First-principles data

compound  space group  case  functional  atomic volume [Å³ per atom]  expt.
Mg7MnO8  P4/mmm  +0.5% uniaxial strain along [110]  rigid-ion Morse (force field)  9.7  -
CrRu$_{3}$  No. 221  +1.6% [001] uniaxial strain  LAK  13.7  -
ordered MoS$_{0.5}$Se$_{1.5}$  No. 8  -  PET-OMAD-S+D3(BJ) (machine-learned potential)  18.0  -
silver thioarsenate  No. 31  (100) plane strained biaxially by -1%  PET-OMat-S (machine-learned potential)  23.1  unstrained Ag3AsS4 (Pmn21): volume = 22.33 Å³/atom (diffraction)